Calculated properties

We ran HSE06+D3 on BiTeBr (space group P3m1) and found that its formation energy is -0.50 eV per atom. In the lab, it shows a formation enthalpy of -127.2 kJ/mol, or -0.4394 eV/atom (298 K, from decomposition vapour pressure data).
When AlGa (space group P63/mmc) is calculated with r²SCAN, the formation energy is 0.10 eV per atom.
We ran r²SCAN on CaRbBr3 (space group Pnma) and found that its formation energy is -2.22 eV per atom.
When CaRhSi2 (space group Cmcm) is calculated with r²SCAN, the formation energy is -0.78 eV per atom.
When TcTi3 (space group Fm-3m) is calculated with r²SCAN, the formation energy is -0.24 eV per atom.
When AuSb7Te2 (space group R-3m) is calculated with GGA-PBEsol, the formation energy is -0.01 eV per atom.
When BeThSi (space group P63/mmc) is calculated with r2SCAN+rVV10, the formation energy is -0.69 eV per atom.
We ran optB86b-vdW on TlIn2Br3 (space group Cmcm) and found that its formation energy is -0.74 eV per atom.
When Hg3Ge (space group R-3m) is calculated with r2SCAN+rVV10, the formation energy is 0.13 eV per atom.
When In2MgLi (space group I-4m2) is calculated with r²SCAN, the formation energy is -0.21 eV per atom.
When ZnHBr (space group P212121) is calculated with r2SCAN+rVV10, the formation energy is -0.47 eV per atom.
We ran r²SCAN on N-phase NbNaO3 and found that its formation energy is -2.74 eV per atom. As measured, NbNaO3 (rhombic, Pbcm) has a formation enthalpy of -1325 kJ/mol (298 K).
We ran r2SCAN+rVV10 on SnZnSrS4 (space group Ama2) and found that its formation energy is -1.21 eV per atom.
We ran r²SCAN on NbTaK2O6 (space group Pm) and found that its formation energy is -2.85 eV per atom.
When rammelsbergite (NiAs2) (space group Pnnm) is calculated with r2SCAN+rVV10, the formation energy is -0.30 eV per atom.
We ran r²SCAN on BeReHfB (space group Amm2) and found that its formation energy is -0.61 eV per atom.
When Al2Ga2Na (space group P4/nmm) is calculated with r²SCAN, the formation energy is -0.13 eV per atom.
We ran PBE0 on CaOHF (space group P213) and found that its formation energy is -2.73 eV per atom.
We ran r2SCAN+rVV10 on SnCsBrCl2 (space group P21/c) and found that its formation energy is -1.60 eV per atom.
When MoMnN2 (space group Pbcm) is calculated with r²SCAN, the formation energy is -0.64 eV per atom.
We ran r²SCAN on Tc2USi (space group Fm-3m) and found that its formation energy is -0.24 eV per atom.
We ran GGA-PBEsol on LiI (space group P63mc) and found that its formation energy is -1.21 eV per atom. Experiment gives LiI (Fm-3m) a formation enthalpy of -270.41 kJ/mol (298.15 K).
We ran r²SCAN on Pb3Zr5P (space group P63/mcm) and found that its formation energy is -0.72 eV per atom.
When Cs2BeH4 (space group C2/m) is calculated with r2SCAN+rVV10, the formation energy is -0.35 eV per atom.